First-principles data

Task: estimate the a model fitted to full electron-phonon transport (PBEsol, on bands fitted to HSE06's) result for titania-II (carriers: both).
Answer: optimal orientation-averaged n-type S²σ from a model fitted to full e-ph matrix elements 18 μW/(cm K²)

Q: What does phonons at Γ and the response to a field (r2SCAN+rVV10) give for B1 lead(II) telluride (temperature: 600, bands: hse06, carriers: holes, doping: 19)?
A: The relative permittivity ε_r (static, AMSET input) is 275.4 and the effective polar-optical-phonon (POP) energy is 15 meV.

Experiment gives MgZn2O3 (alloy, P63mc) a band gap of 3.99 eV (film, optical transmission).
Task: estimate the HSE06 result for MgZn₂O₃ [Imm2].
Answer: computed smallest valence-to-conduction band separation at the same k-point 3.19 eV, theoretical density 4.73 g/cc and energy relative to competing phases 42 meV/atom

Q: What does r2SCAN+rVV10 give for a (0001) slab of ScSbO₃ [R3̄]?
A: The specific surface energy is 0.12 J m-2.

Task: estimate the r2SCAN+rVV10 result for a (112̄0) slab of TiV₂ [P3̄m1].
Answer: E_vac − E_F 4.49 eV

Task: estimate the r2SCAN result for Ti₃O₂NF₃ [Cmmm].
Answer: width of the transparency window above the lowest plasmon 0.78 eV, photon-energy span of the hyperbolic band 0.61 eV, metric chroma (C*) 31, color coordinate L* 57, CIELAB red–green component 12 and b* 29

Task: estimate the r2SCAN result for MgSi8C8 [R-3m].
Answer: theoretical density 3.18 g/cc and cohesive energy per atom 6.13 eV/atom

Q: What does HSE06 give for CeHf₇O₁₆ [P1̄]?
A: The computed E_g is 3.83 eV.

Task: estimate the r2SCAN result for Co₄AlSi₆P [P4̄3m].
Answer: bulk modulus 186 GPa

Task: estimate the r2SCAN result for Mg2MnAu3Sb3 [Imm2].
Answer: atomic volume 22.4 A^3/atom

Measurements on BAs (F-43m) find a thermal conductivity of 1160 W/(m K) (zincblende, single crystal, 298 K, natural boron, highest of many spots, time-domain thermoreflectance).
Task: estimate the Boltzmann equation in r2SCAN result for c-boron arsenide (temperature: 300).
Answer: r2SCAN direction-averaged lattice thermal conductivity κ_L at 300 K 1415.0 W/(m·K), r2SCAN BTE phonon thermal conductivity κ_ph in the direction of poorest heat conduction at 300 K 1415.01 W/(m·K), lattice thermal conductivity anisotropy ratio κ_max/κ_min at 300 K (BTE, r2SCAN) 1.00, mean fractional phonon linewidth at T = 300 K from r²SCAN Boltzmann transport calculations 0.03 % and wave-like tunneling fraction of the lattice thermal conductivity at 300 K from the Boltzmann transport equation with r2SCAN 0.04 %

Task: estimate the an independent-particle absorption spectrum (r2SCAN, shifted to HSE06's gap) result for PtGaIrSiS₂ [P2₁] (gap: own, wavelength: 248, thickness: 500).
Answer: computed energy of the absorption threshold above the fundamental gap 0.08 eV, refractive index at 248 nm 3.03 and birefringence at 248 nm 1.054

Q: What does r2SCAN give for V2RhIr [Amm2]?
A: The shear modulus of elasticity is 115 GPa and the elastic modulus is 301 GPa.

Q: What does r2SCAN give for a (100) slab of HfZrCu [C2/m]?
A: The specific surface energy is 1.82 J m-2.

Q: What does r2SCAN give for a (210) slab of Heusler Co₂MnSi [Fm3̄m]?
A: The E_vac − E_F is 4.23 eV.

Q: What does r2SCAN give for LiMn2Te3 [P6322]?
A: The E_form is -0.65 eV/atom.